Crystal, Space group, Case, Method, Remark, Result, measured
strontium orthogermanate, No. 33, (001) slab, r2SCAN, -, surface energy 0.90 J/m2, -
NbMo, Pm-3m, (221) surface, r2SCAN, -, surface energy 3.02 J/m2, -
E-phase TiNiSi, -, "(210) slab, slab: large", "BEEF-vdW, on RPBE's structures", -, adsorption energy of OH by BEEF-vdW -1.06 eV, -
La2NiO4, Cmce, (111) surface, r2SCAN+U, -, surface energy 1.06 J/m2, -
MgCd3Te4, No. 38, -, r2SCAN+rVV10, -, net moment 0.00 μB/atom, -
PbSb2O6-type calcium metaantimonate, No. 162, -, an optimally tuned hybrid with spin-orbit coupling, -, calculated band gap 5.84 eV, "band gap = 5.0 eV (powder, optical)"
LuMoO4, No. 2, -, r2SCAN, -, shear modulus 60 GPa; Young's modulus 152 GPa, -
AgZn2InTe4, No. 82, -, r2SCAN+rVV10, -, density 5.85 g/cm³; energy above competing phases 7 meV/atom; cohesive energy 2.80 eV/atom, -
Ag2CdSiSe2S2, No. 5, -, r2SCAN+rVV10, -, density 5.12 g/cm³; energy above competing phases 36 meV/atom; cohesive energy 3.48 eV/atom, -
Ruddlesden-Popper K3Zn2F7, -, -, r2SCAN+rVV10, -, volume 14.2 Å³/atom, volume = 14.60 Å³/atom (diffraction)
Sc2ZrO, No. 65, -, r2SCAN, -, surface energy of the lowest termination of the easiest face 1.30 J/m²; work function of the lowest termination of the easiest face 3.53 eV, -
Cs3NaTe4, No. 71, (001) slab, r2SCAN+rVV10, -, surface energy 0.21 J/m2, -
tin ditelluride, No. 140, (111) slab, r2SCAN+rVV10, -, surface energy 0.31 J/m2, -
Nb36PdGa17C18, P-6m2, -, r2SCAN, -, shear modulus 109 GPa; Young's modulus 274 GPa, -
Ti3W13, Pm-3m, (221) surface, r2SCAN, -, surface energy 3.51 J/m2, -
L10 MnGa, P4/mmm, (101) surface, r2SCAN, "on (101), O next to Ga and Mn, H to Mn", energy of H2O's fragments side by side in r2SCAN -0.76 eV, -
Ag4Al7, C2/m, (60-1) surface, r2SCAN, -, work function 4.05 eV, -
beta-bismuth niobate, -, Ni interstitial (Ni_i), "r2SCAN, against HSE06's band edges", -, "defect's donor level, below the conduction-band bottom 1.04 eV; defect's deepest level, from the nearer band edge 1.55 eV", -
La5Th3N8, No. 166, "neutral N vacancy (V_N), N-rich limit", r2SCAN, -, defect formation energy 3.88 eV, -
stannite copper zinc silicon sulfide, No. 121, -, r2SCAN+rVV10, -, volume 17.7 Å³/atom, "Cu2ZnSiS4 (Pmn21): volume = 18.26 Å³/atom (296 K, diffraction)"
monazite-type lanthanum arsenate, No. 14, -, DD-RSH-CAM with spin-orbit coupling, -, calculated band gap 8.16 eV, -
huanzalaite (magnesium tungstate), -, -, DD-r2SCANH with spin-orbit coupling, -, calculated band gap 5.84 eV, "optical gap = 4.17 eV (at an unstated temperature, by ultraviolet–visible spectroscopy, on a sample made by solid-state reaction)"
Be8Sn7GeAs16, I-4, -, HSE06, -, net moment 0.00 μB/atom, -
Sc4AgZn3, No. 166, neutral Sc vacancy (V_Sc), r2SCAN, -, change of the net moment by a vacancy 0.00 μB, -